Formula & Space group & Case & Method & Cell volume per atom [Å^3/atom] & experimental value \\
\hline
AlCu & P4/nmm & - & PET-OMAD-S (machine-learned potential) & 13 & AlCu (C2/m): volume 14.03 Å³/atom (diffraction) \\
fluorite-type SrF$_{2}$ & - & - & DFT-LDA & 15 & volume 16.26 Å³/atom (diffraction) \\
YGa2 & P6/mmm & - & DFT (PBEsol) & 20 & volume 21.05 Å³/atom (diffraction) \\
α-Ta & - & - & DFT-LDA & 17 & volume 18.06 Å³/atom (diffraction) \\
Zr2TaHfN4 & P-6m2 & - & MACE-MPA-0 (machine-learned potential) & 12 & - \\
CuPt-type In$_{0.5}$Al$_{0.5}$P & - & - & PET-MAD-S 1.6 (machine-learned potential) & 23 & - \\
TaGa3 & Pm-3m & - & DFT-LDA & 15 & TaGa3 (I4/mmm): volume 16.05 Å³/atom (diffraction) \\
TiTaMo$_{2}$ & Fm$\bar{3}$m & - & r²SCAN+SOC & 16 & - \\
wurtzite BP & P6$_{3}$mc & +2% biaxial strain in the (0001) plane & GFN1-xTB (tight binding) & 12 & unstrained BP (F-43m): volume 11.68 Å³/atom (diffraction) \\
tetragonal ZrH$_{2}$ & - & at 4 GPa & r2SCAN meta-GGA & 9 & ZrH2 (I4/mmm) at ambient pressure: volume 9.09 Å³/atom (diffraction) \\
Be2C & Fm-3m & +1.6% biaxial strain in the (001) plane & PET-OMAD-S (machine-learned potential) & 7 & unstrained Be2C (Fm-3m): volume 6.77 Å³/atom (diffraction) \\
LuAuGe & P63mc & +3% biaxial strain in the (0001) plane & PET-OMAD-S (machine-learned potential) & 20 & unstrained LuAuGe (P63mc): volume 19.68 Å³/atom (diffraction) \\
beta-AgI & P63mc & at 4 GPa & DFT (PBEsol) & 31 & AgI (P63mc) at ambient pressure: volume 34.03 Å³/atom (diffraction) \\
B1 LiF & - & - & DFT (PBEsol) & 8 & volume 8.17 Å³/atom (diffraction) \\
beta-Sn & - & - & GFN1-xTB (tight binding) & 22 & volume 27.05 Å³/atom (diffraction) \\
NaCl-type SnAs & - & - & optB88-vdW & 26 & - \\
cubic InP & F$\bar{4}$3m & +1% biaxial strain in the (111) plane & PET-OMat-S (machine-learned potential) & 27 & unstrained InP (F-43m): volume 25.03 Å³/atom (diffraction) \\
BaMg2Sb2 & C2/m & - & DFT (PBEsol) & 32 & BaMg2Sb2 (P-3m1): volume 31.92 Å³/atom (diffraction) \\
SrCd$_{2}$Sb$_{2}$ & P$\bar{3}$m1 & - & DFT (PBE) & 31 & volume 30.04 Å³/atom (diffraction) \\
wurtzite CdSe & P6$_{3}$mc & - & Stillinger-Weber (force field) & 28 & volume 28.05 Å³/atom (diffraction) \\
NbC$_{2}$ & P6/mmm & - & DFT (PBEsol) & 9 & - \\
Zr$_{3}$NbN$_{4}$ & P4/mmm & - & r²SCAN+D3(BJ)-ATM & 12 & - \\
SiGe & Imm2 & - & r2SCAN meta-GGA & 23 & - \\
rutile-type IrO$_{2}$ & - & at 3 GPa & r2SCAN meta-GGA & 11 & IrO2 (P42/mnm) at ambient pressure: volume 10.68 Å³/atom (diffraction) \\